Calculated properties

formula & symmetry & system & theory & remark & average volume per atom [Å^3/atom] & experimental value \\
\hline
orthorhombic Br & Fmmm & P = 2 GPa & SevenNet-0+D3(BJ) (machine-learned potential) & doubtful: it relaxed to a cell whose proportions differ from the given one's by over 8% & 28.3 & Br (Cmce) at ambient pressure: volume = 32.57 Å³/atom (123 K, diffraction) \\